Task: estimate the r2SCAN result for Mn2FePtNi4 in Pmm2 (+1.5% biaxial strain in the (010) plane).
Answer: net magnetic moment μ 1.7 Bohr magnetons per atom

Experimentally, Ag (Fm-3m) has a bulk modulus of 103.6 GPa (single crystal, from (C11+2C12)/3, ultrasonic).
Task: estimate the PBEsol result for fcc Ag.
Answer: bulk modulus 119 GPa

Q: What does PBEsol give for cubic PtP2 in Pa-3, cubic (in the PtAs2 lattice)?
A: The nearest-neighbor distance averaged over all atoms is 2.349 Å and the mean P-site bond distance (CN = 4) is 2.452 Å.

Task: estimate the PBEsol result for rhombohedral FePdSi4 in R-3m, rhombohedral ((0001) plane strained biaxially by -1.5%).
Answer: average DOS within approximately ±0.2 eV of the Fermi level 0.341 states/eV per atom, E(ε) − E(0) 4.138 meV/atom and average in-plane stress (tensile positive) -3.703 GPa

Task: estimate the PBE result for trigonal CdZnSSe in P3m1, trigonal.
Answer: electron effective mass 0.10 m₀

Task: estimate the PBE+D3(BJ) result for hexagonal Sb2Te ((0001) plane strained biaxially by +0.5%).
Answer: volume 31 A^3/atom

In the lab, BP (F-43m) shows a shear modulus of 136 GPa, a Young's modulus of 324 GPa, a C11 of 315 GPa (cubic, single crystal, 298 K), a C12 of 83 GPa (single crystal, picosecond interferometry at room temperature) and a C44 of 160 GPa (293 K).
Q: What does PBEsol give for zinc-blende BP in F-43m, cubic?
A: The G_VRH is 163.6 GPa, the VRH Young's modulus is 371.1 GPa, the c11 is 346.0 GPa, the c12 is 80.73 GPa and the c44 is 188.2 GPa.

Task: estimate the PBE+U result for Co2Mn2O7 in Fdd2.
Answer: largest local spin magnetic moment μ_spin 2.690 μ_B

Q: What does PBEsol give for Sn2ZrTiO6 in Pmm2?
A: The lowest zone-center optical phonon frequency (negative if imaginary) is -64.27 1/cm, the average high-frequency dielectric constant is 6.808 and the long-wavelength refractive index n∞ averaged over polarisation directions is 2.609.

Experimentally, unstrained H2CdO2 (Cm) has a volume of 9.85 Å³/atom (diffraction).
Task: estimate the LDA result for H2CdO2 in Cm (-2% uniaxial strain along [100]).
Answer: volume 9 A^3/atom

Q: What does PBE give for L12 LaPd3 in Pm-3m?
A: The formation energy from the elements is -0.8 eV atom⁻¹.

Task: estimate the PBEsol result for monoclinic LiCrS2 in C2/m, monoclinic ((001) plane strained biaxially by -1.6%).
Answer: distance from sulfur to the furthest atom in its first coordination sphere 2.547 Å and perpendicular strain ε⊥ along the (001) normal 1.011 %

Q: What does PBEsol give for ilmenite-type LiTaO3 in R-3 (remark: without LO-TO splitting)?
A: The maximum zone-center phonon frequency (no LO-TO splitting) is 777 1/cm.

When SiO2 (amorphous, fused silica) is measured, the band gap is 9.0 eV (298 K).
Q: What does HSE06@PBE give for SiO2 in Ima2?
A: The theoretical band gap is 7.4 eV.

Task: estimate the PBE result for cubic RuCoAl2 in Fm-3m, cubic (-2.4% [111] uniaxial strain).
Answer: length of lattice vector a 5.845 Å, calculated density 7.121 g/cc, nearest-neighbor distance averaged over all atoms 2.475 Å, minimum first-shell distance around Ru 2.492 Å, distance from ruthenium to the furthest atom in its first coordination sphere 2.544 Å and ⟨ε⊥⟩ 0.563 %

Q: What does PET-OMAD-S+D3(BJ) (machine-learned potential) give for monoclinic BiSbI in Cm, monoclinic?
A: The formation energy from the elements is -0.3 eV atom⁻¹.

Q: What does r2SCAN give for orthorhombic Ba2TiSnO6 in Amm2, orthorhombic (-1% [001] uniaxial strain)?
A: The distance from barium to the furthest atom in its first coordination sphere is 2.944 Å and the ⟨ε⊥⟩ is 0.184 %.

Task: estimate the rigid-ion Morse (force field) result for MgMnO2 in C2/m.
Answer: volume 10 A^3/atom

Task: estimate the PBE result for Ta3CN2 in R32 (remark: doubtful: it includes the strain energy of another functional's geometry).
Answer: formation energy from the elements -0.8 eV atom⁻¹

When unstrained ThTi2O6 (brannerite (monoclinic), C2/m) is measured, the highest zone-centre phonon is 765 cm⁻¹ (ceramic, Raman spectroscopy).
Task: estimate the r2SCAN result for thorium brannerite (ThTi2O6) (+2% [001] uniaxial strain) (remark: without LO-TO splitting).
Answer: maximum zone-center phonon frequency (no LO-TO splitting) 744 1/cm

Task: estimate the r²SCAN+D3(BJ) result for CuGaO2 in I4mm (at 16 GPa) (remark: doubtful: the average over energy may be far from the value at the Fermi level itself, and can even change the other way).
Answer: average DOS within approximately ±0.2 eV of the Fermi level 0.238 states/eV per atom

Q: What does PBEsol give for a nanosheet of WMoTe4 (+1% in-plane biaxial strain) (remark: doubtful)?
A: The average DOS within approximately ±0.2 eV of the Fermi level is 0.181 states/eV per atom.

Task: estimate the PBE result for monoclinic IrPtGeSi in Pm, monoclinic.
Answer: volume 16 A^3/atom

Task: estimate the MACE-MPA-0 (machine-learned potential) result for Zr2InC MAX phase.
Answer: volume 18 A^3/atom